Calculated properties

Task: estimate the LDA result for SiC (carborundum) (R-3m).
Answer: volume 11 Å³ per atom
When SiC (R3m) is measured, the volume is 10.33 Å³/atom (diffraction).

Q: What does SevenNet-l3i5 (machine-learned potential) give for Ge2Sb2Te5 (GST225) (Cm)?
A: The volume is 32 Å³ per atom.

Q: What does PET-MAD-S 1.6 (machine-learned potential) give for AlIn3N10Sc6 (Pm)?
A: The volume is 11 Å³ per atom.

Task: estimate the rigid-ion Morse (force field) result for Zn4Sn2SiGeO12 (R3).
Answer: volume 10 Å³ per atom

Q: What does PBE give for HfO8SnTi2 (P3m1)?
A: The volume is 27 Å³ per atom.

Task: estimate the PET-OMat-S (machine-learned potential) result for Al4As3P (Cm).
Answer: volume 23 Å³ per atom

Task: estimate the PBE result for ZrGe2Si3N8 (C2/m).
Answer: volume 10 Å³ per atom

Task: estimate the PBEsol result for As4Ga4InP (I-4).
Answer: volume 23 Å³ per atom

Q: What does PBEsol give for Pb2STe (P3m1)?
A: The volume is 30 Å³ per atom.

Task: estimate the PET-OMat-S (machine-learned potential) result for Al3As2P (Cc).
Answer: volume 23 Å³ per atom

Q: What does rev-vdW-DF2 give for alpha-Hg2MoO4 (C2/c)?
A: The volume is 17 Å³ per atom.

Q: What does PET-MAD-S 1.6+D3(BJ) (machine-learned potential) give for I8MgZn3 (P-3m1)?
A: The volume is 32 Å³ per atom.

Q: What does PET-OMAD-S (machine-learned potential) give for AlIn2Sb3 (P3m1)?
A: The volume is 33 Å³ per atom.

Q: What does PBE give for CaFe2PAs (I4mm)?
A: The volume is 16 Å³ per atom.

Task: estimate the SevenNet-0 (machine-learned potential) result for GeNa4O3 (Cc).
Answer: volume 16 Å³ per atom

Task: estimate the PET-OMat-S (machine-learned potential) result for CsGa4Rb3S8 (C2).
Answer: volume 31 Å³ per atom

Task: estimate the GFN1-xTB (tight binding) result for Ge9Si (Cm).
Answer: volume 24 Å³ per atom

Q: What does LDA give for In3ScTe4 (I-42m)?
A: The volume is 29 Å³ per atom.

Q: What does Stillinger-Weber (force field) give for HgSeTe3Zn3 (Cm)?
A: The volume is 28 Å³ per atom.

Task: estimate the PBEsol result for VPO5 (oxovanadium(V) phosphate) (C2/m).
Answer: volume 12 Å³ per atom
Measurements on VPO5 (Pnma) find a volume of 11.87 Å³/atom (diffraction).

Task: estimate the SevenNet-0+D3(BJ) (machine-learned potential) result for ZrTiO4 (zirconium titanate) (Pmmm).
Answer: volume 12 Å³ per atom

Q: What does SevenNet-0 (machine-learned potential) give for chalcopyrite CdSiAs2 (I-42d)?
A: The volume is 25 Å³ per atom.

Task: estimate the PBE result for Hf2In2O7 (C2/m).
Answer: volume 16 Å³ per atom

Q: What does r²SCAN give for Mg2Cu2SnSb (Pmn21)?
A: The volume is 20 Å³ per atom.

Q: What does PET-MAD-S 1.6 (machine-learned potential) give for AgCuS (copper silver sulfide) (Cmcm)?
A: The volume is 18 Å³ per atom.
In the lab, it shows a volume of 18.00 Å³/atom (diffraction).

Q: What does PET-OMAD-S (machine-learned potential) give for AsHg2I (R3m)?
A: The volume is 33 Å³ per atom.

Q: What does MACE-MPA-0 (machine-learned potential) give for VPtNi (Pmmm)?
A: The volume is 13 Å³ per atom.

Task: estimate the MACE-MPA-0 (machine-learned potential) result for GeSiN2O (P21).
Answer: volume 13 Å³ per atom

Q: What does PBE give for CaCd4Sb4Sr (C2/m)?
A: The volume is 30 Å³ per atom.

Task: estimate the MACE-MPA-0 (machine-learned potential) result for ilmenite sodium metaantimonate.
Answer: volume 13 Å³ per atom
As measured, it has a volume of 12.92 Å³/atom (diffraction).

Task: estimate the PBEsol result for BNbS4 (I4_1/amd).
Answer: volume 17 Å³ per atom

Task: estimate the PBEsol result for As3In5P2 (R3m).
Answer: volume 27 Å³ per atom